Computed values

formula  symmetry  system  method  remark  result  experiment
FeRuP4  No. 10  -  r2SCAN meta-GGA  -  volume 13.6 Å³ per atom  -
Zn(OH)Cl  No. 4  -  r2SCAN meta-GGA  -  density 3.11 g/cm³; cohesive energy 3.30 eV/atom  -
LaCuO2  No. 129  -  HSE06 hybrid DFT  -  computed least direct gap 2.04 eV  -
RbFe(OH)F3  No. 62  -  r2SCAN meta-GGA  -  net magnetic moment 0.00 μB per atom  -
MnPd2F6  No. 61  -  r2SCAN+U  -  largest atomic moment 4.21 μB; magnetisation 0.00 T; lead of parallel spins over the best other order -78 meV per magnetic atom  -
Mg2ZnMn3O8  No. 12  -  r2SCAN meta-GGA  the magnetic order is undecided  net magnetic moment 0.00 μB per atom  -
Mn4Ni2RuPd  No. 139  -  r2SCAN meta-GGA  -  net magnetic moment 0.00 μB per atom  -
NaSi  C2/c  -  r2SCAN meta-GGA  -  electronic permittivity by r2SCAN 7.72  -
RaMn2Bi2  Pnma  -  r2SCAN meta-GGA  -  computed least direct gap 0.94 eV  -
Na2AgPO4  No. 82  -  HSE06 hybrid DFT  -  computed band gap 3.77 eV  -
Pt(CN)2  No. 65  -  r2SCAN meta-GGA  -  formation energy 0.24 eV per atom  -
Fe5As4  No. 99  -  r2SCAN meta-GGA  -  density 6.53 g/cm³; energy above competing phases 123 meV/atom; cohesive energy 3.84 eV/atom; states at Fermi level 0.25 per eV per atom  -
CuCrSe2 (copper chromium diselenide)  No. 164  -  r2SCAN+rVV10  -  volume 17.3 Å³ per atom  CuCrSe2 (R3m): volume = 18.89 Å³/atom (diffraction)
Sr4SiI4  No. 12  -  HSE06 under pressure (with r2SCAN+rVV10's cells and pressures)  -  least direct HSE06 gap's slope with the logarithm of the volume 3.43 eV  -
TiO2 (titanium dioxide)  No. 162  without spin polarization  r2SCAN+U  -  shear modulus 131 GPa; Young's modulus 332 GPa  TiO2 (rutile, P42/mnm): shear modulus = 111.5 GPa (polycrystal, 298 K), Young's modulus = 290 GPa
Rb3CuO3  No. 176  -  r2SCAN meta-GGA  -  volume 22.6 Å³ per atom  -
hexagonal Laves phase MgCo2  -  -  GGA-PBE  -  largest atomic moment 1.49 μB; magnetisation 0.79 T; size of the spin polarisation at Fermi level 62 %; lead of parallel spins over the best other order 39 meV per magnetic atom  -
Na3AlP2  No. 72  -  HSEsol  -  computed band gap 2.15 eV  -
Au2InSn2  No. 186  -  r2SCAN meta-GGA  -  formation energy -0.17 eV per atom  -
CuMnSI  No. 9  -  HSE06 hybrid DFT  -  largest atomic moment 4.28 μB; magnetisation 0.00 T; lead of parallel spins over the best other order -46 meV per magnetic atom  -
YRh3  No. 166  -  GGA-PBE  -  net magnetic moment 0.00 μB per atom  -
Li2MnF6  I4122  -  r2SCAN meta-GGA  the magnetic order is undecided  largest atomic moment 2.42 μB; magnetisation 0.15 T; lead of parallel spins over the best other order 0.0 meV per magnetic atom  -
Ta5Ni4Os3  No. 123  -  r2SCAN meta-GGA  -  shear modulus 99 GPa; Young's modulus 265 GPa  -
LiLa3NI3  No. 162  -  r2SCAN+rVV10  -  computed band gap 0.09 eV  -